With PET-MAD-S 1.6 (machine-learned potential), we obtain for PtGeS (space group No. 198) a formation energy of -0.7 eV/atom.
With r2SCAN+SOC, we obtain for V2TaWGe8 (vanadium tantalum tungsten germanide) (space group No. 2) a formation energy of 0.0 eV/atom.
With r2SCAN, we obtain for Ti2IrRh3Sn2 intermetallic (space group No. 21) a formation energy of -0.8 eV/atom.
With r2SCAN, we obtain for zircon-type lutetium phosphate (space group No. 141) a formation energy of -3.3 eV/atom. In experiments on it, the formation enthalpy is -1956 kJ/mol (powder, 298.15 K, oxide-melt solution calorimetry).
Calculations on La2PtTe (lanthanum platinum telluride) (space group No. 166) with r2SCAN yield a formation energy of -1.5 eV/atom.
With HSE06, we obtain for TiCrRu2Ir4 intermetallic (space group No. 123) a formation energy of -0.3 eV/atom.
Calculations on WVGe2Si2 (space group Amm2) with r2SCAN yield a formation energy of -0.1 eV/atom.
Calculations on ordered Hf1.5Ti0.5CSi (space group No. 156) with LDA (remark: doubtful: it includes the strain energy of another functional's geometry) yield a formation energy of -0.8 eV/atom.
Calculations on GeIn2Te4 (space group R3m) with rVV10 yield a formation energy of -0.2 eV/atom.
Calculations on K2BeO2 (potassium beryllium oxide) (space group No. 139) with MACE-MPA-0 (machine-learned potential) yield a formation energy of -1.9 eV/atom.
Calculations on LaAuAl intermetallic (space group No. 189) with SevenNet-0 (machine-learned potential) yield a formation energy of -0.7 eV/atom.
With PBEsol, we obtain for SrCa2Al2As4 (strontium calcium aluminum arsenide) (space group No. 12) a formation energy of -0.9 eV/atom.
With LDA, we obtain for CaNiCuSi2 (calcium nickel copper silicide) (space group No. 119) a formation energy of -0.6 eV/atom.
Calculations on Sc2Te3 (scandium(III) telluride) (space group No. 164) with r2SCAN+rVV10 yield a formation energy of -1.4 eV/atom.
With SOGGA, we obtain for HgTl2PbCl4 (mercury thallium lead chloride) (space group No. 12) a formation energy of -0.9 eV/atom.
With HSE06, we obtain for La2Ag2SiZn (space group No. 156) (remark: doubtful: it includes the strain energy of another functional's geometry) a formation energy of -0.4 eV/atom.